First-principles data

When a (01-12)-oriented surface of rhombohedral Ti2BiAgO6 (space group No. 146) is calculated with r2SCAN+rVV10 (remark: may be polar), the surface energy γ is 1.36 J m-2.
When tetragonal BiZnCsSb (space group No. 139) is calculated with r2SCAN+rVV10, the shear modulus is 13 GPa and the Young's modulus is 34 GPa.
When trigonal SnCu2BaTe4 (space group No. 152) (temperature: 600, bands: hse06, carriers: electrons, doping: 19) is calculated with strained cells' levels (r2SCAN, without spin-orbit coupling), the deformation potential constant E_1 for electrons is 2.2 eV.
When orthorhombic Mg3Cs4Cl10 (space group No. 64) (temperature: 300) is calculated with Boltzmann equation in r2SCAN, the ⟨Γ/ω⟩ (phonon BTE, r2SCAN, 300 K) is 9.29 %.
When a (110)-oriented surface of cubic In2La6B (space group No. 225) is calculated with DFT-r2SCAN, the workfunction is 2.73 eV.
When LiMgAgZnAs2 (space group P-4m2) is calculated with DFT-r2SCAN, the ρ_calc is 5.20 g cm⁻³ and the atomisation energy per atom is 2.70 eV/atom.
We ran DFT-r2SCAN on CaNiSn3 (space group I4mm) and found that its average volume per atom is 23.7 Å³ per atom.
When cubic Ti2NdKO6 (space group No. 225) is calculated with r2SCAN+rVV10, the ΔH_f is -3.31 eV/atom.
We ran r2SCAN+rVV10 on a (120)-oriented surface of orthorhombic tin monoxide (space group No. 31) and found that its surface energy γ is 0.54 J m-2.
When monoclinic Al2AgLiTe4 (space group No. 7) is calculated with DFT-r2SCAN, the shear modulus is 16 GPa and the Young's modulus is 41 GPa.
When tetragonal Nb2Sc2N (space group No. 129) is calculated with DFT-r2SCAN, the theoretical band-gap energy is 0.00 eV.
We ran r2SCAN+rVV10 on a (10-1)-oriented surface of monoclinic Ge4SiS6 (space group No. 9) (remark: may be polar) and found that its surface energy γ is 0.26 J m-2.
When rhombohedral TlSc2C (space group No. 166) is calculated with DFT-r2SCAN, the surface energy of the most stable facet and termination is 0.91 J m-2 and the work function of the most stable termination of the lowest-energy surface is 4.56 eV.
We ran the Boltzmann equation for a metal (on r2SCAN's electron-phonon coupling, with PBEsol's spin-orbit correction) on rhombohedral HfSc2B4N (space group No. 166) (spin-orbit: if heavy) and found that its phonon-limited electrical resistivity at room temperature (r2SCAN, including any spin-orbit correction) is 14.94 uOhm cm, its ρ_ph(300 K) along the most conductive axis is 13.23 uOhm cm, its ratio of the largest to the smallest principal resistivity is 1.52, its electron mean free path λ at room temperature (r2SCAN, with any SOC correction) is 13.2 nm, its Drude relaxation time at room temperature (r2SCAN, with any spin-orbit correction) is 20.8 fs and its r2SCAN resistivity of a square wire of width 8 nm at room temperature, including any spin-orbit correction is 31.3 uOhm cm.
We ran r2SCAN+rVV10 on hexagonal YB (space group No. 191) and found that its ρ_calc is 4.81 g cm⁻³, its atomisation energy per atom is 5.73 eV/atom and its DOS at the Fermi level is 0.643 per eV per atom.
When monoclinic Ti4Li2O9 (space group No. 11) is calculated with DFT-HSE06, the average volume per atom is 11.3 Å³ per atom.
We ran r2SCAN+U on tetragonal VRhSr2O6 (space group No. 87) and found that its low-frequency dielectric constant is 53.0.
We ran r2SCAN+rVV10 on a (01-12)-oriented surface of rhombohedral Mo3S3Br (space group No. 148) and found that its workfunction is 5.00 eV.
We ran DFT-r2SCAN on tetragonal lead palladium oxide (space group No. 139) and found that its average volume per atom is 17.7 Å³ per atom. Experimentally, PbPdO2 (Imma) has a volume of 15.05 Å³/atom (diffraction).
We ran DFT-r2SCAN on trigonal W13Ti3La8O51 (space group No. 156) (wavelength: 633, thickness: 10) and found that its minimum plasma energy over polarizations is 0.03 eV, its ω_p,mid/ω_p,max (principal values) is 1, its width of the transparency window above the lowest plasmon is 1.85 eV, its R(633 nm) is 46 %, its quasi-static Q_LSPR (−ε_1/ε_2) at 633 nm is 1.02 and its L* value is 33.
When cubic Cu7Ni (space group No. 225) is calculated with r2SCAN with the coupling to phonons, the r2SCAN electronic specific heat coefficient γ, including any spin-orbit correction is 6.08 mJ/(mol K²).
When AgInS2 (space group R-3m) is calculated with r2SCAN+rVV10, the theoretical Kane energy E_P of the lowest direct interband transition is 0.00 eV.
We ran Meep, on r2SCAN+rVV10 with the gap of HSE06 on half-Heusler HfIrSb (space group F-43m) and found that its wire-grid polarizer extinction ratio at 248 nm is 44.8 dB and its transmittance of the wire-grid polariser at a wavelength of 248 nm is 36 %.
When tetragonal Mo3Sb4AsTe2 (space group No. 139) is calculated with DD-r2SCANH with spin-orbit coupling, the theoretical band-gap energy is 1.02 eV.
When hexagonal Ba2Rb2O (space group No. 194) is calculated with DFT-r2SCAN (remark: the magnetic order is undecided), the magnetic moment is 0.00 μB/atom.
We ran G0W0 with the Wannier-Mott model (from r2SCAN) on rhombohedral BiLiS2 (space group No. 166) and found that its lowest direct exciton energy (G0W0+BSE) is 2.14 eV.
We ran G₀W₀@r2SCAN on MgCuSi (space group P63/mmc) and found that its G0W0 quasiparticle lifetime of electrons 2 eV above the Fermi level is 11.3 fs, its electron λ_inel (2 eV, G₀W₀) is 9.7 nm, its electron λ_inel (5 eV, G₀W₀) is 2.3 nm, its quasihole lifetime at 2 eV from one-shot GW is 8.0 fs and its inelastic scattering length of holes at 2 eV in the G0W0 approximation is 6.1 nm.
We ran DFT-r2SCAN on orthorhombic BeNiYB (space group No. 63) and found that its ρ_calc is 5.46 g cm⁻³, its decomposition energy (negative if stable) is 107 meV/atom, its atomisation energy per atom is 5.06 eV/atom and its DOS at the Fermi level is 0.52 per eV per atom.
We ran r2SCAN's bands fitted to HSE06's (with spin-orbit coupling) on orthorhombic germanium monoxide (space group No. 19) and found that its band gap used in the calculation (HSE06 with spin-orbit coupling) is 1.63 eV.
When hexagonal ordered Hf1.5Ti0.5B2N (space group No. 187) is calculated with DFT-PBEsol, the ΔH_f is -1.38 eV/atom.
We ran r2SCAN+rVV10, for the best-conducting or the mean polarisation on orthorhombic Pd3MgLi5GeSb2 (space group No. 44) and found that its lowest plasmon energy (best-conducting or mean polarization) is 2.07 eV.
We ran DFT-r2SCAN on WOs2Al3Ge2 (space group P4/mmm) and found that its magnetic moment is 0.00 μB/atom.